DFT results

formula; space group; system; functional; result; experiment
rhodium monoboride (RhB); #139; -; AM05; density of electronic states g(E) within roughly 0.4 eV on either side of the Fermi level 0.421 states/eV per atom; -
NiSnF6; R-3; at 10 GPa; DFT-HSE06; "lattice constant a 4.755 Å; c-axis length 13.70 Å; density 5.409 g/cm^3; mean NN distance 1.953 Å; min. Sn–1NN distance 1.952 Å; d_max from Sn to its first coordination shell 1.952 Å"; NiSnF6 (R-3) at ambient pressure: a = 5.152, c = 13.763 Å